{"formula": "Mg2Zr7O2N7", "sg": "I4/mmm, no. 139", "xc": "a learned potential, on a structure that the potential relaxed and DFT didn't", "volume by a learned potential, on a structure that it relaxed and DFT didn't [Å³ per atom]": 11.44, "formation energy by a learned potential, on a structure that it relaxed and DFT didn't [eV per atom]": -2.116, "energy above rivals by a learned potential, on a structure that it relaxed and DFT didn't [meV per atom]": 65}
{"formula": "In3Te2Se2(3 1 -1) surface", "sg": "C2/m, no. 12", "xc": "r²SCAN+rVV10", "work function [eV]": 4.7}
{"formula": "Cs8Li5Cu3Te8", "sg": "P222, no. 16", "xc": "HSE06+D3", "calculated band gap [eV]": 2.2}
{"formula": "Ca3CrN3", "sg": "P63/m, no. 176", "expt.": "Ca3CrN3 (Cmcm): volume = 15.72 Å³/atom (diffraction)", "xc": "r2SCAN meta-GGA", "volume [Å³ per atom]": 16}
{"formula": "SrMn4(PO4)6", "sg": "R-3, no. 148", "xc": "HSE06 hybrid DFT", "formation energy [eV per atom]": -2.1}
{"formula": "Ba2AlPaO6", "sg": "Fm-3m, no. 225", "case": "nitrogen incorporated on the oxygen sublattice", "xc": "the study of a defect (r²SCAN, against HSE06's band edges)", "defect's classical barrier to capture [eV]": 1.12}
{"formula": "Ta3S2", "sg": "Aem2, no. 39", "xc": "r²SCAN+rVV10", "density [g/cm³]": 11.13, "cohesive energy [eV/atom]": 7.13, "states at Fermi level [per eV per atom]": 0.074}
{"formula": "TaW3C4", "sg": "P63/mmc", "xc": "r2SCAN meta-GGA", "bulk modulus [GPa]": 379}
{"formula": "Mo2Ni21B7", "sg": "Fm-3m, no. 225", "xc": "r2SCAN meta-GGA", "remark": "the magnetic order is undecided", "largest atomic moment [μB]": 0.18, "magnetisation [T]": 0.02, "size of the spin polarisation at Fermi level [%]": 1, "lead of parallel spins over the best other order [meV per magnetic atom]": 1}
{"formula": "Sc2C (discandium carbide)", "sg": "Fd-3m, no. 227", "case": "(1 0 0) surface plane", "xc": "r2SCAN meta-GGA", "work function [eV]": 3.1}
{"formula": "Re23OsAl24Si24", "sg": "Amm2, no. 38", "xc": "r2SCAN meta-GGA", "shear modulus [GPa]": 172, "Young's modulus [GPa]": 413}
{"formula": "Ta2ReAu2", "sg": "I4/mmm, no. 139", "xc": "vdW-DF-cx", "calculated band gap [eV]": 0.0}